r2SCAN+rVV10 predicts that monoclinic nickel diselenide in No. 10 has a maximum local moment m_max of 0.80 μ_B, a volume magnetization μ0M of 0.00 T and a Fermi-level spin polarization magnitude of 0.0 %.

VASP (PBEsol) predicts that GaAs, doped with 10^20.7 cm⁻³ Zn, grown at 720 °C with anion share 0.75 and 10^−1 bar of hydrogen, annealed at 550 °C has a log₁₀ of the free-hole density nh in cm⁻³ of 20.70 and an acceptor level above the valence band maximum of 0.0212 eV.

r2SCAN+rVV10 gives monoclinic K₂Te₂S in No. 9 a ΔEf of -0.9 eV per atom.

PBEsol gives antifluorite sodium monoxide a density of 2.45 g cm⁻³. Experimentally, Na2O (Fm-3m) has a density of 2.36 g/cm³.

r2SCAN+rVV10 predicts that cubic intermetallic LaPt₄In in No. 216 has a net magnetization of 0.0 μ_B/atom.

PBEsol gives InSb at −1% strain a ΔEf relative to the binaries of 0.0 meV atom⁻¹.

PBE gives the rhombohedral CsTi₂SeS₃(0001) surface in No. 166 an E_surf of 0.2 J/m^2.

a hybrid's calculation of manganese's light (HSE06 ΔSCF on r2SCAN+U's structure, scaled to measurement) gives orthorhombic strontium calcium zinc fluoride (SrCaZnF₆) in No. 36 (ion: Mn2+, site: Ca) an emission energy Eem of Mn²⁺ of 2.36 eV.

r2SCAN gives rhombohedral gallium rhodium chloride (GaRhCl₆) in No. 148 (spin polarization neglected) a mean atomic volume of 21 Å3/atom.

PBEsol gives cation-initiated In₂PSb on InAs under +0.8% strain an absolute barrier strain of 1.01 %.

r2SCAN gives the (010) facet of orthorhombic cesium tantalum niobium sulfide (CsTaNbS₄) in No. 35 (another termination) an E_surf of 0.6 J/m^2.

r2SCAN predicts that rock-salt magnesium selenide in No. 225 has a calculated lowest direct bandgap of 3.43 eV. When MgSe (zinc blende, F-43m) is measured, the band gap is 4.05 eV (300 K).

r2SCAN gives tetragonal zirconium cobalt nickel silicide (ZrCoNiSi₂) in No. 129 a ΔEf of -0.8 eV per atom.

HSE06 predicts that cubic strontium osmium hydride (Sr₂OsH₆) in No. 225 has a calculated lowest direct bandgap of 3.73 eV.

HSE06 predicts that monoclinic Ge₃SiO₈ in No. 14 has a calculated band gap of 4.4 eV.

r2SCAN+rVV10 gives hexagonal Ca₃Cu₂P₂S in No. 194 a net magnetization of 0.0 μ_B/atom.

r2SCAN gives monoclinic CsKGeO₃ in No. 12 a calculated band gap of 4.1 eV.

the study of doping limits (r2SCAN, against HSE06's band edges) gives hexagonal SrCdOS in No. 186 an upper limit of the Fermi level under n-type doping, measured down from the CBM of -0.35 eV and a p-type pinning energy relative to the VBM of 0.78 eV.

r2SCAN predicts that monoclinic thallium bismuth copper sulfide (TlBi₂CuS₄) in No. 10 has a net magnetization of 0.0 μ_B/atom.

r2SCAN+rVV10 predicts that trigonal lithium iridium sulfide (LiIrS₂) in No. 164 has a ΔEf of -0.9 eV per atom.

PBE predicts that hexagonal intermetallic GdScPd in No. 189 has a mean atomic volume of 24 Å3/atom.

r2SCAN gives orthorhombic lanthanum cobalt silicide (LaCoSi₂) in No. 63 a ΔEf of -0.7 eV per atom.

Our DFT code (PBEsol) predicts that Al2O3: α-Al2O3 with 1 Hf, 2 O and 1 H added, and 1 Al removed, in charge state +2, structure 530232 has an E − E_start of -1.18 eV.

r2SCAN+rVV10 predicts that rock-salt magnesium monosulfide in No. 225 has a mean atomic volume of 17 Å3/atom. In the lab, it shows a volume of 17.61 Å³/atom (diffraction).